Calculations on a substitutional tin impurity at the magnesium site in MgSiO3 post-perovskite (sublattice concentration 1/6) with r²SCAN+rVV10 yield a theoretical largest spacing between adjacent energy levels near the Fermi level of 2.841 eV and a theoretical electronic gap between occupied and empty levels of 2.841 eV. Experimentally, undoped MgSiO3 (enstatite, Pbca) has a band gap of 8.8 eV (300 K, normal-incidence specular reflectance).

Calculations on Si substituting for P (site 1 of 4) in Al8P5Sb3 [Amm2] (1 in 20) with TASK yield a theoretical largest spacing between adjacent energy levels near the Fermi level of 1.378 eV and a theoretical electronic gap between occupied and empty levels of 0.000 eV.

Calculations on a neutral Rb vacancy in Rb2Zn3O4 [C2/c] (36-atom cell) with HSE06 yield a theoretical largest spacing between adjacent energy levels near the Fermi level of 2.980 eV, a theoretical electronic gap between occupied and empty levels of 0.000 eV, a total magnetic moment per cell of 1 μB and a maximum local spin moment of 0.131 μB.

Calculations on ordered ZnSn0.5Si0.5As2 [I-42m] with CAM-B3LYP yield a theoretical largest spacing between adjacent energy levels near the Fermi level of 3.250 eV and a theoretical electronic gap between occupied and empty levels of 3.250 eV.

With HISS, we obtain for neutral antisite sulfur on the copper sublattice in Tl2Cu2ZrS4 [C2/m] (27-atom host supercell) (remark: doubtful) a theoretical largest spacing between adjacent energy levels near the Fermi level of 1.018 eV, a total magnetic moment per cell of 0.500 μB and a maximum local spin moment of 0.065 μB.

Calculations on a substitutional gallium impurity at the aluminum site (site 2 of 4) in Al6N5As [R3] (sublattice concentration 1/12) with GGA-PBEsol yield a theoretical largest spacing between adjacent energy levels near the Fermi level of 1.984 eV and a theoretical electronic gap between occupied and empty levels of 1.984 eV.

With LDA, we obtain for SrTe2 [Pnma] a theoretical largest spacing between adjacent energy levels near the Fermi level of 0.519 eV and a theoretical electronic gap between occupied and empty levels of 0.519 eV.

Calculations on a substitutional antimony impurity at the tellurium site in HgGa2Se2Te2 [C2] (sublattice concentration 1/10) with HSE06 yield a theoretical largest spacing between adjacent energy levels near the Fermi level of 0.733 eV, a theoretical electronic gap between occupied and empty levels of 0.733 eV, a total magnetic moment per cell of 1 μB and a maximum local spin moment of 0.329 μB.

With HSE06, we obtain for a neutral Mg vacancy (site 2 of 2) in MgZn2O3 [Amm2] (24-atom cell) (remark: doubtful: the moment doesn't fit the electron count, so bands are partly filled on this k-mesh) a theoretical largest spacing between adjacent energy levels near the Fermi level of 1.714 eV, a theoretical electronic gap between occupied and empty levels of 0.000 eV, a total magnetic moment per cell of 1 μB and a maximum local spin moment of 0.547 μB. As measured, MgZn2O3 (alloy, P63mc) has a band gap of 3.99 eV (film, optical transmission).

Calculations on a neutral titanium-site vacancy in TiGe3O8 [P2/m] (48-atom host supercell) with LDA yield a theoretical largest spacing between adjacent energy levels near the Fermi level of 2.277 eV and a theoretical electronic gap between occupied and empty levels of 0.000 eV.

With r²SCAN, we obtain for a substitutional tin impurity at the silicon site in ordered Ge0.75Si0.25 [Pmmn] (Sn doping level: 12.5%) a theoretical largest spacing between adjacent energy levels near the Fermi level of 0.435 eV and a theoretical electronic gap between occupied and empty levels of 0.435 eV.

With HSE06, we obtain for Ba2RuO2Se2 [C2/m] a theoretical largest spacing between adjacent energy levels near the Fermi level of 1.634 eV, a theoretical electronic gap between occupied and empty levels of 1.634 eV and a maximum local spin moment of 1.297 μB.

With HSE06, we obtain for ordered In0.125Ga0.875P0.125Sb0.875 [Cm] a theoretical largest spacing between adjacent energy levels near the Fermi level of 0.726 eV and a theoretical electronic gap between occupied and empty levels of 0.726 eV.

With HSE06, we obtain for a substitutional tantalum impurity at the vanadium site in Sr2V2O7 [C2/m] (sublattice concentration 1/6) a theoretical largest spacing between adjacent energy levels near the Fermi level of 5.084 eV and a theoretical electronic gap between occupied and empty levels of 5.084 eV. When undoped Sr2V2O7 (P-1) is measured, the band gap is 2.97 eV (powder, UV-visible absorption edge).

With HSE06, we obtain for a substitutional germanium impurity at the antimony site in BaSrSbI [R3m] (sublattice concentration 1/7) a theoretical largest spacing between adjacent energy levels near the Fermi level of 0.851 eV, a theoretical electronic gap between occupied and empty levels of 0.851 eV, a total magnetic moment per cell of 1 μB and a maximum local spin moment of 0.269 μB.

Calculations on a substitutional mercury impurity at the aluminum site in LiAlSi2O6 [C222] (sublattice concentration 1/4) with HSE06 yield a theoretical largest spacing between adjacent energy levels near the Fermi level of 4.245 eV, a theoretical electronic gap between occupied and empty levels of 1.176 eV, a total magnetic moment per cell of 1 μB and a maximum local spin moment of 0.216 μB.